We ran r2SCANh on Zn2SiO4-II and found that its magnetic moment is 0.00 μB/atom.
We ran r2SCAN meta-GGA on Na2AgSb (Cmcm) and found that its shear modulus is 16 GPa and its Young's modulus is 40 GPa.
When LaFeGe3 (I4mm) is calculated with r2SCAN meta-GGA, the formation energy is -0.45 eV/atom.
We ran a photodiode's simulation (drift-diffusion, with HSE06's gap and AMSET on r2SCAN's bands) on TlSe-type TlInTe2 and found that its photodiode bandwidth is 8.64 GHz, its bandwidth-efficiency product is 8.64 GHz, its saturation current density is 1175.0 A/cm² and its quantum efficiency at 530 nm is 100 %.
We ran r2SCAN meta-GGA on Ca2Ni2Rh (Immm) and found that its shear modulus is 37 GPa and its Young's modulus is 97 GPa.
We ran r2SCAN meta-GGA on Y2Ga3 (Cmcm) and found that its formation energy is -0.77 eV/atom.
We ran r2SCAN meta-GGA on Gd2Hf2O7 (Fd-3m) (remark: without LO-TO splitting) and found that its highest zone-center phonon is 790 cm-1. Experimentally, it has a highest zone-centre phonon of 767 cm⁻¹ (powder, Raman).
When the LaAsP4(120) surface (P21/m) is calculated with r2SCAN meta-GGA, the surface energy is 0.72 J/m2.
When Na2W2O7 (P-1) is calculated with a fit to the RPA's screening (on r2SCAN's bands), the inverse range of the screening is 1.34 Å⁻¹.
When InAl2P3 (Cmc21) (wavelength: 213, thickness: 1200, diameter: 40, bias: 3, gap: HSE06, bands: semilocal) is calculated with a photodiode's simulation (drift-diffusion, with HSE06's gap and AMSET on r2SCAN's bands), the photodiode bandwidth is 17.17 GHz, the quantum efficiency at 213 nm is 100 %, the bandwidth-efficiency product is 17.17 GHz and the saturation current density is 1451.6 A/cm².
When Mn3CoSi4 (R3) (j: 1.1, double counting: fixed, bands: r2scan, kelvin: 600) is calculated with r2SCAN+DMFT at 600 K with J = 1.1 eV and a fixed double counting, the resistivity's change with a tenth of the assumed scattering rate is 10 % and the paramagnet's electronic thermal conductivity at 600 K by DMFT is 6.0 W/(m K).
When Y2Ge2O7 (P21/c) is calculated with G0W0 with spin-orbit coupling, the calculated band gap is 6.79 eV.
When the (20-21) surface of HfTaNi6 (P-6m2) (no spin) is calculated with r2SCAN meta-GGA, the surface energy is 2.56 J/m2.
We ran r2SCAN meta-GGA on the Sr2Zn7(100) surface (Cmcm) and found that its work function is 2.45 eV.
When PdAuTe4 (P2/m) is calculated with r2SCAN meta-GGA, the density is 8.38 g/cm³, the energy above competing phases is 3 meV/atom, the cohesive energy is 2.97 eV/atom and the states at Fermi level is 0.47 per eV per atom.
When Sr5Ta4O15 (P-3c1) is calculated with r2SCAN meta-GGA, the shear modulus is 73 GPa and the Young's modulus is 186 GPa.
We ran DFT (PBEsol) on Sc2Ni2Sn (P4/mbm) and found that its magnetic moment is 0.00 μB/atom.
When La3Zn3Ge2SbO14 (P3) is calculated with r2SCAN meta-GGA, the electronic permittivity by r2SCAN is 3.76.
We ran r2SCAN meta-GGA on Rb2WO4 (C2/m) and found that its electronic permittivity is 2.54, its lowest optical vibration is 38 cm⁻¹ and its highest vibration at Γ, with the longitudinal shift is 938 cm⁻¹.
When zinc-blende InP (F-43m) is calculated with r2SCAN meta-GGA, the Debye mean of the sound speeds is 2.99 km/s, the highest sound speed in any direction is 5.25 km/s, the lowest sound speed in any direction is 2.18 km/s, the acoustic impedance of a polycrystal is 23.2 MRayl and the least lattice thermal conductivity at 300 K by Cahill's model is 0.61 W/(m K).
When the CaPd2As(201) surface (Pnma) is calculated with r2SCAN meta-GGA, the work function is 3.92 eV.
We ran HSE06 hybrid DFT on Y7Cu3Te12 (P1) and found that its calculated least direct gap is 1.77 eV.
We ran r2SCAN meta-GGA on the (100) surface of TiSn2O4 (P42/mbc) and found that its surface energy is 0.29 J/m2.
We ran r2SCAN+U+rVV10 on FeOCl (Pmmn) and found that its calculated band gap is 2.14 eV. In experiments on it, the band gap is 1.9 eV.
When CaB2C6 (Fmm2) is calculated with r2SCAN with the gap of HSE06, with independent particles, the film's extinction coefficient k at 248 nm is 0.77 and the film's refractive index n at 248 nm is 1.51.
We ran r2SCAN meta-GGA on Sc2SiTe (Cmcm) and found that its formation energy is -1.09 eV/atom.
We ran HSE06 hybrid DFT on CdBe3Se4 (R3m) and found that its volume is 19.7 Å³/atom.
We ran HSE06 hybrid DFT on o-P2O5 and found that its calculated least direct gap is 7.63 eV.
When Rb2RuO4 (Pnma) is calculated with r2SCAN meta-GGA, the density is 4.01 g/cm³, the energy above competing phases is -60 meV/atom and the cohesive energy is 4.21 eV/atom.
We ran r2SCAN meta-GGA on Nb4AlC2 (P63/mmc) and found that its calculated band gap is 0.00 eV.
When Fe14O15 (P-1) is calculated with Boltzmann equation in r2SCAN+U, the mean width of the phonons, as a share of their frequency, in r2SCAN+U at 300 K is 3.2 %.
When Er3Tl4 (R-3) (temperature: 300) is calculated with PET-OMat, anharmonic (SCPH), on a structure that the potential relaxed and DFT didn't, the lowest static frequency in the superlattice at 300 K by SCPH in a learned potential is 16 cm⁻¹, the static frequency of the softest mode that doubles the cell at 300 K by SCPH in a learned potential is 18 cm⁻¹, the anharmonicity σ, with zero-point motion, at 300 K by SCPH in a learned potential is 0.27, the vibrational free energy at 300 K by SCPH in a learned potential is -92.5 meV per atom, the temperature from which it is stable by SCPH in a learned potential is 0.0 K and the anharmonicity σ, without zero-point motion, at 300 K by SCPH in a learned potential is 0.27.